YBiO4 (P2/c), (001) surface, 8.2 Å film | r2SCAN+D3(BJ) | E_vac − E_VBM 7.58 eV
(110)-oriented tetragonal GaGe₂Sb surface (I-42d, tetragonal), thickness t = 4.2 Å | r2SCAN+SOC | E_vac − E_VBM 4.82 eV
(100)-oriented monoclinic ScInCrF₆ surface (C2, monoclinic), thickness t = 8.7 Å | r²SCAN | E_vac − E_VBM 5.23 eV
(110)-oriented tetragonal Sr₃PbTe₄ surface (P4/mmm, tetragonal), thickness t = 13.1 Å | HSE | E_vac − E_VBM 4.97 eV
rhombohedral zirconium disulfide (ZrS₂) (R-3m, rhombohedral), ultrathin sheet, 3-layer-thick film | HISS | E_vac − E_VBM 7.51 eV; vs experiment: ZrS2 (P-3m1): ionisation energy = 6.9 eV (single crystal, (001) face, photoemission threshold)
(11-20)-oriented rhombohedral NaYTl₂Cl₆ surface (R-3, rhombohedral), thickness t = 7.5 Å | GGA-PBEsol | E_vac − E_VBM 6.57 eV
rhombohedral scandium(III) selenide (Sc₂Se₃) (R-3m, rhombohedral), ultrathin sheet, 1 ML | r2SCAN+D3(BJ) | E_vac − E_VBM 6.66 eV
(11-20)-oriented trigonal CsYCdBr₆ surface (P312, trigonal), thickness t = 3.6 Å | HSE | E_vac − E_VBM 7.26 eV
(001)-oriented orthorhombic KSmF₄ surface (Pnma, orthorhombic), thickness t = 7.7 Å | r2SCAN+SOC | E_vac − E_VBM 5.18 eV
(10-10)-oriented B8 barium oxide surface, thickness t = 9.7 Å | mBEEF | E_vac − E_VBM 1.95 eV; vs experiment: BaO (Fm-3m): ionisation energy = 5 eV (photoemission threshold)
(100)-oriented orthorhombic Mg₃SSe₂ surface (Immm, orthorhombic), thickness t = 9.5 Å | SCAN | E_vac − E_VBM 5.08 eV
HPbOI, ultrathin sheet | vdW-DF-cx | E_vac − E_VBM 5.89 eV
(001)-oriented monoclinic RbBS₃ surface (P2₁/c, monoclinic), thickness t = 11.2 Å | DFT-LDA | E_vac − E_VBM 4.92 eV
(11-20)-oriented trigonal MgPbSnSe₃ surface (P3m1, trigonal), thickness t = 8.3 Å | DFT-LDA | E_vac − E_VBM 4.88 eV
BaAlSnH (P3m1), (11-20) surface, 4.6 Å film | vdW-DF-cx | E_vac − E_VBM 3.75 eV
(110)-oriented orthorhombic RaSrCdSb₂ surface (Cmc2₁, orthorhombic), thickness t = 9.4 Å | GGA-PBEsol | E_vac − E_VBM 3.03 eV
InSb2Se (P-1), (010) surface, 7.0 Å film | GGA-PBEsol | E_vac − E_VBM 4.48 eV
(110)-oriented tetragonal CsKPdH₂ surface (I4mm, tetragonal), thickness t = 12.0 Å | GGA-PBEsol | E_vac − E_VBM 2.97 eV
(11-20)-oriented rhombohedral V₃PO₇ surface (R3m, rhombohedral), thickness t = 4.0 Å | GGA-PBEsol | E_vac − E_VBM 3.83 eV
HgAsP, (11-20) surface slab, ca. 9 Å thick, in the ordered crystal's own setting, outermost P sites occupied by Bi | r²SCAN | E_vac − E_VBM 4.10 eV
K2CdSbH (P21/m), (010) surface, 4.8 Å film | r²SCAN | E_vac − E_VBM 3.14 eV
In5GaP6 (C2), (100) surface, 12.3 Å film | MS0 | E_vac − E_VBM 5.37 eV
(010)-oriented monoclinic CoPTe surface (P2₁/c, monoclinic), thickness t = 11.5 Å | r²SCAN | E_vac − E_VBM 4.91 eV
trigonal ScInSnF₆ (P3, trigonal), ultrathin sheet, 1 ML | HSE (remark: doubtful) | E_vac − E_VBM 8.19 eV